HSE06 hybrid DFT predicts that the (010) face of PdAu6In2 intermetallic [C2/m, #12] (4.1-Å-thick slab) has a theoretical E_g of 0.00 eV. HSE06 hybrid DFT gives tantalum tungsten carbide (Ta6WC7) [C2/m, #12] a density of states N(E) averaged over approximately E_F ± 0.4 eV of 0.289 states/eV per atom. r2SCAN+D4+SOC predicts that indium bismuth selenide (InBi2Se4) [R-3m, #166] has a density of states N(E) averaged over approximately E_F ± 0.2 eV of 0.596 states/eV per atom. TM gives the (010) surface of La2PtSi2 [C2/m] (6.4 Å film) a density of states N(E) averaged over approximately E_F ± 0.2 eV of 0.820 states/eV per atom. r2SCAN+rVV10 gives a neutral N interstitial in Ag2Cu7 [C2/m] (27-atom cell) a density of states N(E) averaged over approximately E_F ± 0.4 eV of 0.276 states/eV per atom. r2SCAN+D3(BJ) gives a neutral indium vacancy (V_In) (site 3 of 4) in In4Ga4Se7Te [Pm, #6] (32 atoms/cell) an average outward displacement of the defect's nearest neighbors of -0.348 Å and a maximum atomic displacement in the host lattice of 1.197 Å. BEEF-vdW gives the (111) face of potassium vanadium bromide (K2VBr6) [Fm-3m, #225] (11.7-Å-thick slab) a density of states N(E) averaged over approximately E_F ± 0.2 eV of 0.615 states/eV per atom, an electron spin polarization in an energy window around E_F of 99.99 % and a highest spin magnetic moment among all atomic sites of 1.103 Bohr magnetons. r2SCAN meta-GGA gives the (110) surface of La5AgIn4 [P4/mmm] (10.4 Å film) a work function φ of 2.85 eV. r2SCAN meta-GGA gives the (11-20) face of CaLaPt4In2 intermetallic [P-6m2, #187] (9.2-Å-thick slab) a γ_surf of 1.08 J/m2. r2SCAN meta-GGA gives a neutral Se vacancy (site 3 of 4) in TiZr2TaSe8 [C2/m] (24-atom cell) a density of states N(E) averaged over approximately E_F ± 0.4 eV of 0.309 states/eV per atom. HSEsol+SOC predicts that the (101) surface of BaZnTiSe4 [P4/nbm] (9.6 Å film) has a theoretical E_g^dir of 2.423 eV. r2SCAN meta-GGA gives a neutral H interstitial in Y2Sc4Ge3O2 [I4/mmm] (33-atom cell, from the pure elements) an energy of formation of -0.50 eV. r2SCAN meta-GGA predicts that cobalt nickel silicide (Co4NiSi5) [P4/m, #83] has a unit cell dimension a of 6.302 Å and a unit-cell parameter c of 2.648 Å. MACE-MPA-0 (machine-learned potential) predicts that copper incorporated on the ruthenium sublattice (Cu_Ru) in marcasite-type ruthenium dinitride (substituted fraction x = 1/8) has a ΔE_sub of 0.25 eV. r2SCAN+rVV10 gives tungsten molybdenum vanadium telluride (W2MoVTe8) [Pmm2, #25] a unit cell dimension a of 3.549 Å, a cell parameter along the b axis of 14.09 Å and a unit-cell parameter c of 6.181 Å. PET-OMAD-S (machine-learned potential) gives Ga7N3Sb3As [P1, #1] a bulk modulus K of 85 GPa. r2SCAN+SOC predicts that zirconium incorporated on the titanium sublattice (Zr_Ti) (site 1 of 2) in titanium niobium molybdenum nitride (Ti2NbMo3N6) [R3, #146] (substituted fraction x = 1/8) has a density of states N(E) averaged over approximately E_F ± 0.4 eV of 0.347 states/eV per atom. DFT (PBEsol) gives Ga substituting for Au in TiAu4 [C2/m] (1 in 24) a density of states N(E) averaged over approximately E_F ± 0.4 eV of 0.735 states/eV per atom. SevenNet-l3i5 (machine-learned potential) gives K2Au4AsPSe8 [P222, #16] (remark: doubtful: it relaxed to a cell whose proportions differ from the given one's by over 8%) a formation energy of -0.34 eV per atom. r2SCAN+D3(BJ) gives HgZn3S3Se [P3m1, #156] a theoretical largest E_g near the Fermi energy of 0.794 eV and a theoretical E_LUMO − E_HOMO of 0.794 eV. DFT-LDA gives MgIn5O8 [F-43m] a density of states N(E) averaged over approximately E_F ± 0.4 eV of 0.080 states/eV per atom. r2SCAN meta-GGA predicts that the (001) face of alpha-TeVO4 [P21/c, #14] (12.1-Å-thick slab) has an average nearest-neighbor distance ⟨d_NN⟩ of 1.811 Å, a distance between the top and bottom atomic planes of the slab of 10.86 Å and a minimum distance between any two atoms of 1.596 Å. HSE06 hybrid DFT predicts that germanium incorporated on the aluminum sublattice (Ge_Al) (10-fold site) in iron aluminum silicide (FeAl3Si2) [Pbcn, #60] (substituted fraction x = 1/12) (remark: doubtful: it includes the strain energy of another functional's geometry) has a ΔE_sub of 0.79 eV. r2SCAN meta-GGA gives magnesium incorporated on the zinc sublattice (Mg_Zn) in HfPd9Zn2 intermetallic [P4/mmm, #123] (substituted fraction x = 1/4) a density of states N(E) averaged over approximately E_F ± 0.4 eV of 0.748 states/eV per atom. HSE06 hybrid DFT gives magnesium lead selenide (MgPb7Se8) [C2/m, #12] a formation energy of -0.69 eV per atom. HSE03 gives neutral interstitial magnesium (Mg_i) in magnesium arsenide (Mg4As3) [I-43d, #220] (56 atoms/cell) a density of states N(E) averaged over approximately E_F ± 0.4 eV of 0.257 states/eV per atom. HSE12 gives tantalum palladium telluride (TaPdTe5) [Cmcm, #63] a theoretical E_g of 0.00 eV. Experimentally, it has a band gap of 0 eV (layered orthorhombic, metallic, no gap). OFR2 predicts that neutral interstitial hydrogen (H_i) in Hf2AlN MAX phase (32 atoms/cell) has a density of states N(E) averaged over approximately E_F ± 0.4 eV of 0.334 states/eV per atom. HISS gives the (010) surface of Rb2SrSn2Se4 [C2/m] (8.4 Å film) (remark: doubtful: it includes the strain energy of another functional's geometry) a γ_surf of 0.23 J/m2. r2SCAN meta-GGA gives iron ruthenium silicide (Fe4RuSi7) [Amm2, #38] (dopants far apart) a density of states N(E) averaged over approximately E_F ± 0.4 eV of 0.545 states/eV per atom and a pair interaction energy E_int (negative values indicate attraction) of 0.487 eV. MACE-MPA-0 (machine-learned potential) predicts that indium gallium telluride (In2GaTe3) [I4/mmm, #139] has a shear modulus (VRH average) of 17.48 GPa, a polycrystalline Young's modulus (Hill) of 45.70 GPa, a C11 of 61.82 GPa, a C12 of 34.54 GPa, a C13 of 22.74 GPa and a C33 of 72.53 GPa. HSE06 hybrid DFT predicts that niobium incorporated on the titanium sublattice (Nb_Ti) in calcium titanium antimonide (CaTiSb2) [R-3m, #166] (substituted fraction x = 1/7) has a ΔE_sub of 1.25 eV.